Computed values

tetragonal Ti2CS2 in I4/mmm, -0.5% biaxial strain in the (001) plane
functional: PBE+D3(BJ)
volume: 16.5 Å^3/atom

monoclinic Co2PAs2Cl in P21, +3.6% shear strain between [001] and [010]
functional: DFT (PBEsol)
mean NN distance: 2.264 Å
shortest As–neighbor distance in the first coordination shell: 2.233 Å
longest As bond length in the first coordination shell: 2.606 Å

orthorhombic Ta3NbSe16I2 in F222, +2% uniaxial strain along [001], other dimensions held
functional: DFT (PBEsol)
total energy per atom referenced to zero strain: 1.258 meV atom⁻¹
σ (uniaxial, tension positive): 0.831 GPa

α-quartz silicon(IV) oxide in P3221
functional: PBE+D3
ΔE relative to C2/c: -24.80 meV atom⁻¹

cubic V2Ru2O7 in Fd-3m
functional: r2SCAN meta-GGA
net magnetic moment μ: 0.72 μ_B/atom

CuAl2-type dimolybdenum boride, +2% biaxial strain in the (001) plane
functional: MACE-MPA-0 (machine-learned potential)
volume: 12.2 Å^3/atom
experimental value: unstrained Mo2B (I4/mcm): volume = 12.15 Å³/atom (diffraction)

trigonal ordered Hg0.5Zn0.5Se in P3m1, at 1.5 GPa
functional: r2SCAN0
calculated bandgap: 1.24 eV

orthorhombic ordered Sc0.8In0.2N in Immm, +3% biaxial strain in the (001) plane
functional: DFT (PBE)
calculated bandgap: 0.58 eV

trigonal WSiC2 in P3m1, P3m1 order with 38% unlike pairs
functional: r2SCAN meta-GGA
volume: 11.6 Å^3/atom

rhombohedral Cd3ZnSSe3 in R3m
functional: PET-OMat-S (machine-learned potential)
volume: 27.3 Å^3/atom

tetragonal KLaSn2O6 in P4/mmm
functional: WC
E_f: -2.19 eV per atom

monoclinic InAl3AsSb3 in Cm
functional: PET-OMat-S (machine-learned potential)
shear modulus (VRH average): 26.07 GPa
Hill Young's modulus E_H: 66.43 GPa
isotropic Poisson ratio (VRH): 0.274
calculated Vickers hardness (empirical relation): 3.937 GPa
longitudinal wave speed c_L in a polycrystal: 4.349 km/s
polycrystalline shear wave velocity: 2.426 km/s

rhombohedral FeCo2Pd4 in R-3m
functional: PET-OMat-S (machine-learned potential)
volume: 13.8 Å^3/atom

cubic barium metastannate in Pm-3m
functional: rigid-ion Morse (force field)
volume: 14.0 Å^3/atom
experimental value: volume = 13.87 Å³/atom (diffraction)

orthorhombic Na2FBr in Pmmn, -2.4% biaxial strain in the (100) plane
functional: CHGNet 0.3.0 (machine-learned potential)
volume: 19.9 Å^3/atom

BiSb5Se9, sheet, +1.6% uniaxial strain in its plane, at right angles to a shortest lattice vector
functional: WC
electron affinity (EA): 5.05 eV

orthorhombic Ta2CrC3 in Immm, +2% biaxial strain in the (001) plane
functional: DFT (PBE)
net magnetic moment μ: 0.37 μ_B/atom

Zn4S3Se in P3m1
functional: r2SCAN meta-GGA
bulk modulus B_0: 74 GPa

rhombohedral BiAlO3 in R3m
functional: DFT (PBEsol)
hole effective mass m_h* harmonically averaged over directions: 2.168 m_0

rhombohedral ordered Mg0.5Zn0.5O in R3m
functional: GW (G0W0 from PBE)
calculated bandgap: 3.41 eV
experimental value: Mg0.5Zn0.5O (alloy): band gap = 4.5 eV (film)

VAsH in Cmmm
functional: r2SCAN meta-GGA
remark: not the ground state
calculated bandgap: 0.00 eV

rock salt thallium monochloride
functional: DFT (PBEsol)
hole effective mass m_h* harmonically averaged over directions: 0.406 m_0
experimental value: TlCl (phase not stated): hole mass = 0.58 m_e (longitudinal, polaron mass, 100 ellipsoid, at 5 K or lower, cyclotron resonance)

orthorhombic HfTa2ZrSi4 in Pmm2, +3% biaxial strain in the (001) plane
functional: DFT-LDA
electronic DOS in a window of about ±0.2 eV centered on the Fermi energy: 0.407 states/eV per atom
total energy per atom referenced to zero strain: 20.78 meV atom⁻¹
mean in-plane normal stress in the tension-positive convention: 6.782 GPa

monoclinic ordered WSe0.25S1.75 in Cm
functional: GFN1-xTB (tight binding)
volume: 17.3 Å^3/atom

monoclinic ordered Ta0.6Nb0.4C in C2/m
functional: r2SCAN meta-GGA
a-axis length: 10.50 Å
lattice parameter b: 3.161 Å
c-axis length: 7.750 Å
D_calc: 11.70 g/cm^3
mean NN distance: 2.223 Å
conventional-cell β: 119.5 degrees

tetragonal ordered Zr0.4Ti0.6N in I4/mmm
functional: DFT (PBEsol)
E_f: -1.89 eV per atom

monoclinic ditantalum pentoxide in C2/m, +2% biaxial strain in the (100) plane, other dimensions held
functional: PET-OMat-S (machine-learned potential)
total energy per atom referenced to zero strain: 8.785 meV atom⁻¹
mean in-plane normal stress in the tension-positive convention: 3.587 GPa

CaGaAl2As in P3m1
functional: revTPSS
remark: doubtful: it includes the strain energy of another functional's geometry
E_f: -0.39 eV per atom

orthorhombic CdHgPBr in Pmm2, +1.5% uniaxial strain along [010], other dimensions held
functional: HSE06@PBE
calculated bandgap: 1.58 eV

FeNi2Pt in Pmmm
functional: DFT (PBEsol)
E_f: -0.09 eV per atom

trigonal WSSe in P-3m1
functional: r2SCAN+rVV10
volume: 19.3 Å^3/atom

PtTa4C4Sn in P3m1, at 4.5 GPa
functional: PBE+SOC
electronic DOS in a window of about ±0.2 eV centered on the Fermi energy: 0.552 states/eV per atom